Calculated properties

Cu$_2$Ni (P$\bar{3}$m1, #164) (under uniaxial strain of +2.25% in the [11$\bar{2}$0] direction, other dimensions fixed) was studied in PBEsol, where its lowest optical phonon at the zone centre (negative if imaginary) equals 108.2 cm⁻¹.
PtMo$_2$Ti$_3$ (P4/mmm, #123) (at 6 gigapascals) was studied in EAM (force field), where its volume equals 16 Å³/atom.
Within r2SCAN, MgRbH$_2$F (P4/mmm, #123) (ε_[110] = +1.5%, uniaxial) (remark: without LO-TO splitting) is found to have a highest zone-center phonon of 1060 cm-1.
Cd$_6$S$_3$Se$_2$Te (P31m, #157) was studied in Stillinger-Weber (force field), where its elastic constant C44 equals 30.63 GPa, its Poisson's ratio (Hill average) equals 0.250, its longitudinal speed of sound in a polycrystal equals 4.293 km/s, its transverse speed of sound in a polycrystal equals 2.478 km/s and its elastic Debye temperature equals 272.4 K.
Within PBEsol, TiW (P4/nmm) is found to have a volume of 16 Å³/atom.
TiNbGe$_2$ (P2/m, #10) was studied in optB88-vdW, where its density of states within about 0.2 eV of the Fermi level equals 0.560 states/eV per atom and its mean Fermi velocity equals 4.227 10⁵ m/s.
Within r2SCAN, delafossite CuAlO2 (R-3m) (+1% biaxial strain in the (10-10) plane) (remark: without LO-TO splitting) is found to have a highest zone-center phonon of 756 cm-1. When unstrained CuAlO2 (delafossite, R-3m) is measured, the highest zone-centre phonon is 767 cm⁻¹ (powder, Raman spectroscopy).
Within SevenNet-l3i5 (machine-learned potential), ZnBe$_4$Se$_5$ (I$\bar{4}$m2, #119) is found to have a shear modulus (Hill average) of 38.93 GPa, a Young's modulus (Hill average) of 99.23 GPa, an elastic constant C11 of 132.2 GPa, an elastic constant C12 of 30.54 GPa, an elastic constant C13 of 55.90 GPa and an elastic constant C33 of 111.0 GPa.
Within GFN1-xTB (tight binding), ordered Ge$_{0.4}$Sn$_{0.6}$ (R3m, #160) is found to have a volume of 29 Å³/atom.
La2YScO6 (R3) was studied in HSE06, where its hole mass (harmonic mean over directions) equals 1.472 m_e, its shear modulus (Hill average) equals 51.55 GPa, its Young's modulus (Hill average) equals 137.0 GPa, its highest zone-centre vibration of the computed cell equals 584.2 cm⁻¹, its energy of mixing from LaScO3 and LaYO3 in the R-3 structure equals 6.430 meV/atom and its Poisson's ratio (Hill average) equals 0.329.
Ag$_2$SrTe$_2$ (P$\bar{3}$m1, #164) was studied in MACE-MPA-0 (machine-learned potential), where its formation energy equals -0.8 eV/atom.
Ga5Al3Sb8 (R3m) was studied in vdW-DF, where its calculated band gap equals 0.4 eV.
Within DD-r²SCANH+SOC, Ca$_3$Sr$_3$SiS$_8$ (R$\bar{3}$m, #166) is found to have a calculated band gap of 2.8 eV.
ZnHOF (R3m) (started as Cm) was studied in r²SCAN+D3(BJ)-ATM, where its volume equals 10 Å³/atom. Experimentally, ZnHOF (Pnma) has a volume of 9.38 Å³/atom (diffraction).
TiSi$_2$C$_3$ (I$\bar{4}$m2, #119) (ε_[001] = +0.75%, uniaxial) was studied in LDA, where its energy relative to the unstrained cell equals 0.425 meV/atom and its uniaxial stress, positive in tension equals 1.890 GPa.
Within SevenNet-0 (machine-learned potential), Al$_4$ZnAu (I4$_1$/amd, #141) is found to have a formation energy of -0.2 eV/atom.